[DFT-r2SCAN] rhombohedral CdZn4Se4Te (R3m), at 0.5 GPa: average volume per atom = 24.8 A^3/atom
[PET-OMat-S+D3(BJ) (machine-learned potential)] monoclinic In2S2BrI (Cm): average volume per atom = 30.0 A^3/atom
[DFT-PBEsol] trigonal Ga2AlN2P (P3m1): average volume per atom = 13.7 A^3/atom
[DFT-r2SCAN] tetragonal Ba2LaNbO6 (I4/m), uniaxially strained by -0.8% along [100]: average volume per atom = 16.1 A^3/atom; vs experimental value: unstrained Ba2LaNbO6 (C2/m): volume = 15.61 Å³/atom (300 K, diffraction)
[DFT (LDA)] rhombohedral Lu2YAlO6 (R-3): average volume per atom = 11.8 A^3/atom
[vdW-DF2] Ca3ZnN2O (P4/mmm): average volume per atom = 16.3 A^3/atom
[DFT (LDA)] 4H-carborundum (P6_3mc): average volume per atom = 10.2 A^3/atom; vs experimental value: SiC (27-layer polytype, R3m): volume = 10.34 Å³/atom (diffraction)
[DFT (LDA)] orthorhombic InAlPAs (P222_1): average volume per atom = 23.4 A^3/atom
[HISS] SiGe4C (P3m1): average volume per atom = 18.3 A^3/atom
[DFT-r2SCAN] GaGe2Sb (I-42d), at 3 GPa: average volume per atom = 24.8 A^3/atom
[HISS] rhombohedral CdGa4Sb4Se (R3m): average volume per atom = 28.4 A^3/atom
[PBEsol+D3] AuGeAs (R3m): average volume per atom = 23.1 A^3/atom